DFT results

Within r2SCAN+D4, Te7SCl2 [P1] is found to have a crystallographic density D_x of 4.56 g/cm3 and a signed distance to the hull of all other phases (positive above) of 61 meV per atom.
Within PBEsol+DMFT at 600 K, paramagnetic, tetragonal spinel NiCr2O4 (double counting: following, kelvin: 600) is found to have a DMFT spectral gap in the paramagnetic state of 2.5 eV, a largest screened local moment along one axis from paramagnetic DMFT of 2.9 μB and a max. local √⟨m_z²⟩ (DMFT) of 3.05 μB. Experiment gives NiCr2O4 (spinel, Fd-3m) an optical gap of 1.8 eV (ceramic, 298 K, UV-Vis absorption).
LiSrCa [I4mm] was studied in r²SCAN, where its V/N equals 40.3 Å³/atom.
(C3H3N3)2(I2) [P-1] was studied in HSE, where its computed band-gap energy equals 3.58 eV.
K2LaIO6 [Fm-3m] was studied in GGA-PBE, where its net magnetic moment μ equals 0.00 μB per atom.
Hf3AlN [Cmcm] was studied in r²SCAN, where its enthalpy of formation equals -1.05 eV per atom.
K2MnO2 [Ibam] was studied in r²SCAN, where its signed distance to the hull of all other phases (positive above) equals 53 meV per atom.
AlO(OH) [Cmc2_1] was studied in r²SCAN, where its crystallographic density D_x equals 3.12 g/cm3, its signed distance to the hull of all other phases (positive above) equals 5 meV per atom and its cohesive energy E_c equals 5.39 eV per atom. In experiments on AlO(OH) (phase not stated), the density is 3.01 g/cm³.
Within r2SCAN+rVV10, 4H-SrMnO3 [P6_3/mmc] is found to have a net magnetic moment μ of 0.00 μB per atom.
NaCrF3 [Pnma] was studied in r2SCAN+U, where its V/N equals 12.7 Å³/atom.
Within r2SCAN+U, SrMoO3 [P2_1/m] is found to have a crystallographic density D_x of 5.99 g/cm3 and a signed distance to the hull of all other phases (positive above) of 5 meV per atom. When SrMoO3 (perovskite, Pm-3m) is measured, the density is 6.12 g/cm³ (from unit-cell volume).
Within r2SCAN+rVV10, HgBr [I4/mmm] (remark: without LO-TO splitting) is found to have a highest optical phonon frequency at Γ of 209 cm-1. In experiments on it, the highest zone-centre phonon is 221 cm⁻¹ (tetragonal, Raman spectroscopy).
Cs2KLiBr4 [I-42m] was studied in r2SCAN+rVV10, where its net magnetic moment μ equals 0.00 μB per atom.
Within PET-MAD scaled to r2SCAN, in a cluster expansion on structures that the potential relaxed and DFT didn't, Tc3Pd [P6_3/mmc] (pair: Pd Tc) is found to have a DFT-scaled disordering temperature from a machine-learning potential's cluster expansion of 1782 K, a complete disordering temperature (MLIP-based cluster expansion, scaled to DFT) of 1836 K, a fractional antisite occupancy at 1000 K from a cluster expansion fitted to a machine-learning interatomic potential and scaled to DFT of 0.3 % and an E_ord (MLIP-CE, scaled to DFT) of 87 meV per atom.
LaOs2Ge2 [I4/mmm] was studied in r2SCAN+rVV10, where its crystallographic density D_x equals 11.83 g/cm3, its signed distance to the hull of all other phases (positive above) equals 26 meV per atom, its cohesive energy E_c equals 6.37 eV per atom and its total DOS at the Fermi energy equals 0.49 per eV per atom.
Within r²SCAN, OsAsTe [Fdd2] is found to have a net magnetic moment μ of 0.00 μB per atom.